DFT results

InGa7Sb8 [No. 216]
functional: DFT-r2SCAN
shear modulus G: 32 GPa
E-modulus: 80 GPa

Rb8Na16Sb8TeSe31 (021) surface [No. 8]
functional: DFT-r2SCAN
surface energy γ: 0.26 J/m2

Ba4SnS5 [No. 79]
functional: r²SCAN+rVV10
bulk elastic modulus: 44 GPa

Pb7CdSn24Te32 [No. 160]
functional: HSEsol
enthalpy of formation: -0.32 eV atom⁻¹

yttrium selenide fluoride (YSeF) [No. 63]
functional: DFT-r2SCAN
volume per atom: 21.9 A^3/atom
lab value: YSeF (Pnma): volume 21.28 Å³/atom (diffraction)

LiTa3O8 [C2/c]
functional: DFT-r2SCAN
depth of the hole polaron level: 2.18 eV
stabilisation energy of the self-trapped hole relative to the delocalised hole: 0.77 eV
STH level depth on oxygen: 2.18 eV

Pb8BiIn15O40 [Cm]
functional: DFT-r2SCAN
calculated energy gap: 0.60 eV

Ta4MoC4 (001) surface [No. 87]
functional: BEEF-vdW, on RPBE's structures
adsorption energy ΔE_ads of CO calculated with the BEEF-vdW functional: -1.66 eV

NaLaMgWO6 (101) surface [No. 12]
functional: DFT-r2SCAN
surface energy γ: 1.07 J/m2

Cu2HgSnTe3Se [Cm]
functional: DFT-HSE06
calculated minimum direct band gap: 0.31 eV
calculated band gap including spin-orbit coupling: 0.11 eV

C2H4O2N2 [No. 14]
functional: DFT-HSE06
calculated minimum direct band gap: 3.28 eV

Ca7SnTa12O38 [No. 146]
functional: DD-r²SCANH with spin-orbit coupling
calculated energy gap: 4.12 eV

silicon(IV) oxide (SiO2) [No. 8]
functional: r²SCAN+rVV10
total magnetic moment per atom: 0.00 μB/atom

Mg2MnWO6 [No. 146]
functional: r²SCAN+U
average linear thermal expansivity at T = 300 K from a full QHA calculation with r2SCAN+U: 10.6 ×10⁻⁶ K⁻¹
fraction of the positive contribution to thermal expansion canceled by modes with negative Grüneisen parameters at 300 K (r2SCAN+U): 0.00 %

NiRh3 [Pm-3m], no spin
functional: DFT-r2SCAN
mass density: 11.71 g/cm^3
cohesive energy: 5.16 eV atom⁻¹
density of states at the Fermi energy: 2.394 per eV per atom

Zr5As2Te4 [C2/m]
functional: DFT-r2SCAN
enthalpy of formation: -1.17 eV atom⁻¹

Ba3Mo2O8 [No. 15]
functional: DFT-r2SCAN
bulk elastic modulus: 61 GPa

Ba2SiO4 [Pnma]
functional: PBEsol ΔSCF, scaled to measurement
estimated energy of the first Ce³⁺ 4f–5d absorption band: 2.71 eV

Bi3Ir3O11 (100) surface [No. 201]
functional: DFT-r2SCAN
remark: on (100), with the saddle 0.48 eV below the gas
ΔE‡_diss from H2(g) (r²SCAN): 0 eV

Cs2SCl6 [No. 225]
functional: r²SCAN+rVV10
depth of the hole polaron level: 1.12 eV
stabilisation energy of the self-trapped hole relative to the delocalised hole: 0.47 eV

HfPd12Pb3 [No. 123]
functional: DFT-r2SCAN
calculated energy gap: 0.00 eV

PrTaO4 [P21/c], (100) surface
functional: DFT-r2SCAN
surface energy γ: 0.97 J/m2

Ca5Al2Si3O14 [P1], (011) surface
functional: DFT-r2SCAN
surface energy γ: 1.16 J/m2

CaLa2Te4 (100) surface [No. 122]
functional: the study of adsorption in HSE06 (starting from r²SCAN+rVV10's structures)
remark: at this coverage
E_ads(H) from HSE06: 1.06 eV